Simulation summary

| formula | symmetry | case | method | remark | result | expt. |
|---|---|---|---|---|---|---|
| In4AlPAs4 | Cm | - | PET-OMAD-S (machine-learned potential) | - | shear modulus (Hill average) 27.00 GPa; Young's modulus (Hill average) 70.15 GPa; Poisson's ratio (Hill average) 0.299; Vickers hardness (empirical estimate) 4.078 GPa; longitudinal speed of sound in a polycrystal 4.284 km/s; transverse speed of sound in a polycrystal 2.294 km/s | - |
| rock-salt ZrN | Fm-3m | - | MACE-MPA-0 (machine-learned potential) | - | shear modulus (Hill average) 127.1 GPa; Young's modulus (Hill average) 326.0 GPa; elastic constant C11 482.7 GPa; elastic constant C12 133.6 GPa; elastic constant C44 102.5 GPa | shear modulus = 160 GPa, Young's modulus = 510 GPa (fcc), C11 = 471 GPa (295 K, neutron scattering), C12 = 88 GPa (rock salt), C44 = 138 GPa (295 K, neutron scattering) |
| monoclinic In2GeSiO7 | Cm | - | SevenNet-l3i5+D3(BJ) (machine-learned potential) | - | shear modulus (Hill average) 50.45 GPa; Young's modulus (Hill average) 133.9 GPa; Poisson's ratio (Hill average) 0.327; longitudinal speed of sound in a polycrystal 6.108 km/s; transverse speed of sound in a polycrystal 3.094 km/s; elastic Debye temperature 442.9 K | - |
| CdZn2SeTe2 | P3m1 | - | DFT-PBEsol | - | shear modulus (Hill average) 19.74 GPa; Young's modulus (Hill average) 52.27 GPa; elastic constant C11 77.52 GPa; elastic constant C12 34.06 GPa; elastic constant C13 32.34 GPa; elastic constant C33 93.04 GPa | - |
| tetragonal MgHgS2 | P-4m2 | constrained to the CdHgS2 lattice | DFT-PBE | - | shear modulus (Hill average) 18.55 GPa; Young's modulus (Hill average) 48.13 GPa; elastic constant C11 71.16 GPa; elastic constant C12 17.34 GPa; elastic constant C13 31.71 GPa | - |
| MgO | P42/mnm | - | PET-OMat-S (machine-learned potential) | - | shear modulus (Hill average) 40.11 GPa; Young's modulus (Hill average) 106.8 GPa; elastic constant C11 122.7 GPa; elastic constant C12 89.68 GPa; elastic constant C13 87.56 GPa; elastic constant C33 201.2 GPa | MgO (Fm-3m): Young's modulus = 294.7 GPa (ceramic, 298 K, sample density 3.506 g/cm3); MgO (periclase, Fm-3m): shear modulus = 129.4 GPa (298 K, Voigt-Reuss-Hill average) |
| MgCd2ZnTe4 | P3m1 | - | PET-OMat-S+D3(BJ) (machine-learned potential) | - | shear modulus (Hill average) 12.96 GPa; Young's modulus (Hill average) 35.13 GPa; elastic constant C11 58.17 GPa; elastic constant C12 34.35 GPa; elastic constant C13 26.59 GPa; elastic constant C33 73.83 GPa | - |
| trigonal InGaAlP3 | P3m1 | constrained to the InGaAlAs3 lattice | SevenNet-0 (machine-learned potential) | - | shear modulus (Hill average) 31.16 GPa; Young's modulus (Hill average) 72.10 GPa; elastic constant C11 77.33 GPa; elastic constant C12 13.67 GPa; elastic constant C13 12.58 GPa; elastic constant C33 83.04 GPa | - |
| monoclinic TaNbP2 | Pc | ordered Pc structure with 38% unlike-atom pairs | PET-OMAD-S (machine-learned potential) | - | shear modulus (Hill average) 100.2 GPa; Young's modulus (Hill average) 255.5 GPa; highest zone-centre vibration of the computed cell 398.2 cm⁻¹; energy relative to the C2 order 0.247 meV/atom; Poisson's ratio (Hill average) 0.275; longitudinal speed of sound in a polycrystal 5.990 km/s | - |
| trigonal Hg2SSe | P3m1 | - | PET-MAD-S 1.6 (machine-learned potential) | - | shear modulus (Hill average) 13.64 GPa; Young's modulus (Hill average) 37.46 GPa; elastic constant C11 68.34 GPa; elastic constant C12 43.23 GPa; elastic constant C13 34.88 GPa; elastic constant C33 81.90 GPa | - |
| cubic AuMn | Pm-3m | constrained to the VMn lattice | SevenNet-l3i5 (machine-learned potential) | - | shear modulus (Hill average) 133.2 GPa; Young's modulus (Hill average) 372.9 GPa; elastic constant C11 709.2 GPa; elastic constant C12 578.7 GPa; elastic constant C44 213.8 GPa; Poisson's ratio (Hill average) 0.400 | - |
| wurtzite AlP | P63mc | - | DFT-PBEsol | - | shear modulus (Hill average) 43.93 GPa; Young's modulus (Hill average) 112.8 GPa; elastic constant C11 151.9 GPa; elastic constant C12 61.43 GPa; elastic constant C13 45.94 GPa | - |
| ThPt2 | Fd-3m | on the lattice of ThIr2 | DFT-PBEsol | doubtful: differences from other cells or methods may come from unequal k-meshes, smearings or other settings | shear modulus (Hill average) 92.73 GPa; Young's modulus (Hill average) 246.4 GPa; elastic constant C11 337.8 GPa; elastic constant C12 190.0 GPa; elastic constant C44 107.9 GPa | - |
| orthorhombic MgNiZn | Imma | - | SevenNet-l3i5 (machine-learned potential) | - | shear modulus (Hill average) 42.37 GPa; Young's modulus (Hill average) 111.8 GPa | - |
| InAuAl2P4 | Pmm2 | - | PET-OMAD-S (machine-learned potential) | - | shear modulus (Hill average) 15.31 GPa; Young's modulus (Hill average) 43.22 GPa | - |
| Pb4SnSe3Te2 | Cm | - | GFN1-xTB (tight binding) | - | shear modulus (Hill average) 47.02 GPa; Young's modulus (Hill average) 121.3 GPa; Poisson's ratio (Hill average) 0.290; longitudinal speed of sound in a polycrystal 4.216 km/s; transverse speed of sound in a polycrystal 2.294 km/s; elastic Debye temperature 254.7 K | - |